DFT results

Crystal	Space group	Case	lab value	Method	Remark	Result
HfPt2S3Se3	P3m1	neutral Se vacancy (site 1 of 3), 36-atom cell	-	HSE12	-	theoretical widest DOS gap near the Fermi level E_F 0.632 eV; theoretical energy gap between occupied and unoccupied states 0.632 eV
cubic BZO	Pm-3m	-	band gap = 5.1 eV (powder, UV-vis diffuse reflectance)	HSE06	-	theoretical widest DOS gap near the Fermi level E_F 4.690 eV; theoretical energy gap between occupied and unoccupied states 4.690 eV
monoclinic ZrNbNO3	P2_1	Hf-for-Zr substitution (Hf_{Zr}), 1 in 4	-	HSE06	-	theoretical widest DOS gap near the Fermi level E_F 3.776 eV; theoretical energy gap between occupied and unoccupied states 3.776 eV
rhombohedral CsCrTe2	R3m	neutral Te-on-Cr antisite defect (Te_{Cr}), 28-atom cell	-	HSE06	-	theoretical widest DOS gap near the Fermi level E_F 0.860 eV; theoretical energy gap between occupied and unoccupied states 0.000 eV; net spin magnetisation per cell 19 μ_B; maximum spin magnetic moment on a single atom 3.550 μ_B
monoclinic RbGeFBr2	P2_1/m	Bi-for-Ge substitution (Bi_{Ge}), 1 in 6	-	HSE06	-	theoretical widest DOS gap near the Fermi level E_F 1.838 eV; theoretical energy gap between occupied and unoccupied states 1.798 eV; net spin magnetisation per cell 1 μ_B; maximum spin magnetic moment on a single atom 0.139 μ_B
orthorhombic LuScHfO5	Cmc2_1	N-for-O substitution (N_{O}) (site 2 of 5), 1 in 20	-	DSH	doubtful	theoretical widest DOS gap near the Fermi level E_F 3.718 eV
monoclinic NaZr2TiF11	C2/m	neutral F-site vacancy (V_{F}) (site 2 of 5), 30-atom cell	-	HSEsol	-	theoretical widest DOS gap near the Fermi level E_F 5.829 eV; theoretical energy gap between occupied and unoccupied states 1.014 eV; net spin magnetisation per cell 3 μ_B; maximum spin magnetic moment on a single atom 1.660 μ_B
LaTaN2O	Fmm2	As substituting for N (6-fold site), 1 in 16	undoped LaTaN2O (phase not stated): optical gap = 2.0 eV (powder, diffuse reflectance onset)	HSE06	-	theoretical widest DOS gap near the Fermi level E_F 1.536 eV; theoretical energy gap between occupied and unoccupied states 1.536 eV
monoclinic CdHg2Se3	Cc	Sb-for-Cd substitution (Sb_{Cd}), 16.7% Sb	-	HSE06	-	theoretical widest DOS gap near the Fermi level E_F 0.518 eV; theoretical energy gap between occupied and unoccupied states 0.000 eV
monoclinic BaYBSe4	P2_1/m	Cl-for-Se substitution (Cl_{Se}) (site 1 of 3), 1 in 16	-	r2SCANh	-	theoretical widest DOS gap near the Fermi level E_F 1.278 eV; theoretical energy gap between occupied and unoccupied states 1.278 eV; net spin magnetisation per cell 1 μ_B; maximum spin magnetic moment on a single atom 0.272 μ_B
Sc2ZnVO6	P1	-	-	HSE06	doubtful	theoretical widest DOS gap near the Fermi level E_F 2.856 eV
M'-yttrium orthotantalate	-	-	optical gap = 5.1 eV (at an unstated temperature, from absorption and luminescence, on a powder)	DD-r2SCANH	-	theoretical widest DOS gap near the Fermi level E_F 6.670 eV; theoretical energy gap between occupied and unoccupied states 6.670 eV
Ruddlesden–Popper Sr3Ti2O7	I4/mmm	Re-for-Sr substitution (Re_{Sr}) (9-fold site), 1 in 12	undoped Sr3Ti2O7 (I4/mmm): band gap = 3.14 eV (powder, UV-visible diffuse reflectance)	HSE06	-	theoretical widest DOS gap near the Fermi level E_F 1.796 eV; theoretical energy gap between occupied and unoccupied states 0.891 eV; net spin magnetisation per cell 1 μ_B
MgCd2Zn4Te7	R3m	-	-	HSE06	-	theoretical widest DOS gap near the Fermi level E_F 1.747 eV; theoretical energy gap between occupied and unoccupied states 1.747 eV
triclinic tellurium(IV) iodide	P-1	-	-	B3LYP	-	theoretical widest DOS gap near the Fermi level E_F 2.155 eV; theoretical energy gap between occupied and unoccupied states 2.155 eV
rhombohedral GeAs2Te4	R-3m	Fe-for-Ge substitution (Fe_{Ge}), 25% Fe	-	HISS	-	theoretical widest DOS gap near the Fermi level E_F 0.696 eV; theoretical energy gap between occupied and unoccupied states 0.696 eV; net spin magnetisation per cell 4 μ_B; maximum spin magnetic moment on a single atom 3.592 μ_B
cubic Cs2AgIrCl6	Fm-3m	neutral Cs-site vacancy (V_{Cs}), 30-atom cell	-	HSE06	-	theoretical widest DOS gap near the Fermi level E_F 1.454 eV; theoretical energy gap between occupied and unoccupied states 0.000 eV; net spin magnetisation per cell 1 μ_B; maximum spin magnetic moment on a single atom 0.316 μ_B
cubic Fr2NaTlF6	Fm-3m	-	-	PBEsol	-	theoretical widest DOS gap near the Fermi level E_F 3.633 eV; theoretical energy gap between occupied and unoccupied states 3.633 eV
β-YDS	C2/m	-	-	LDA+U	-	theoretical widest DOS gap near the Fermi level E_F 4.803 eV; theoretical energy gap between occupied and unoccupied states 4.803 eV
tetragonal Sc4InGa2N7	I4mm	-	-	HSE06	-	theoretical widest DOS gap near the Fermi level E_F 1.383 eV; theoretical energy gap between occupied and unoccupied states 1.383 eV
MnCrF5	C2/c	-	-	LC-ωPBE	-	theoretical widest DOS gap near the Fermi level E_F 9.464 eV; theoretical energy gap between occupied and unoccupied states 9.464 eV; maximum spin magnetic moment on a single atom 4.398 μ_B
orthorhombic Mg2Cd4SeTe5	Pmm2	neutral Te-site vacancy (V_{Te}) (site 3 of 5), 24-atom cell	-	DD-r2SCANH	-	theoretical widest DOS gap near the Fermi level E_F 2.061 eV; theoretical energy gap between occupied and unoccupied states 2.061 eV
rhombohedral FrNa2Cu3P2	R-3m	neutral P-site vacancy (V_{P}), 32-atom cell	-	r2SCAN+D3(BJ)-ATM	-	theoretical widest DOS gap near the Fermi level E_F 0.612 eV; theoretical energy gap between occupied and unoccupied states 0.000 eV
rhombohedral BaSrPBr	R3m	neutral P-site vacancy (V_{P}), 28-atom cell	-	PBEsol	-	theoretical widest DOS gap near the Fermi level E_F 0.760 eV; theoretical energy gap between occupied and unoccupied states 0.000 eV
Pb8Sn2Se5Te5	P1	S substituting for Te (site 2 of 5), 1 in 10	-	HISS	-	theoretical widest DOS gap near the Fermi level E_F 0.648 eV; theoretical energy gap between occupied and unoccupied states 0.648 eV
orthorhombic SnSi5C6	Pmm2	neutral C-on-Sn antisite defect (C_{Sn}), 72-atom cell	-	HSE06	-	theoretical widest DOS gap near the Fermi level E_F 1.921 eV; theoretical energy gap between occupied and unoccupied states 1.921 eV
MgCdHg2Te4	P-42m	-	-	HSE06	-	theoretical widest DOS gap near the Fermi level E_F 1.118 eV; theoretical energy gap between occupied and unoccupied states 1.118 eV
hexagonal K6InTe4Cl	P6_3mc	S-for-Te substitution (S_{Te}) (4-fold site), 1 in 16	-	r2SCAN+D3(BJ)-ATM	-	theoretical widest DOS gap near the Fermi level E_F 2.567 eV; theoretical energy gap between occupied and unoccupied states 2.567 eV
orthorhombic potassium triniobate	Cmcm	S-for-O substitution (S_{O}) (site 4 of 5), 6.25% S	undoped KNb3O8 (Cmcm): optical gap = 3.06 eV (solid-state synthesis, photocatalyst powder)	DSH	-	theoretical widest DOS gap near the Fermi level E_F 4.024 eV; theoretical energy gap between occupied and unoccupied states 4.024 eV
monoclinic GaAlO3	Cm	-	GaAlO3 (alloy, R-3c): band gap = 6.45 eV (film, XPS energy-loss onset)	HISS	-	theoretical widest DOS gap near the Fermi level E_F 5.926 eV; theoretical energy gap between occupied and unoccupied states 5.926 eV
CaMn2I6	P-31m	S substituting for I, 1 in 18	-	HSE06	-	theoretical widest DOS gap near the Fermi level E_F 2.674 eV; net spin magnetisation per cell 29 μ_B; maximum spin magnetic moment on a single atom 4.550 μ_B
2H delafossite YCuO2	-	-	YCuO2 (phase not stated): optical gap = 3.5 eV	HSEsol	-	theoretical widest DOS gap near the Fermi level E_F 3.925 eV; theoretical energy gap between occupied and unoccupied states 3.925 eV